{"compound": "Nb6FeGa2", "space_group": "P-62m", "method": "r²SCAN", "volume [Å3/atom]": 16.7}
{"compound": "Ca3Y5S8", "space_group": "R-3m", "method": "r²SCAN", "volume [Å3/atom]": 21.6}
{"compound": "Ti12Al3Si", "space_group": "Pmmm", "method": "r²SCAN", "volume [Å3/atom]": 16.5}
{"compound": "AgF2 (silver(II) fluoride)", "space_group": "Pbcn", "method": "r2SCAN+rVV10", "volume [Å3/atom]": 12.9, "expt.": "AgF2 (Pbca): volume 13.59 Å³/atom (diffraction)"}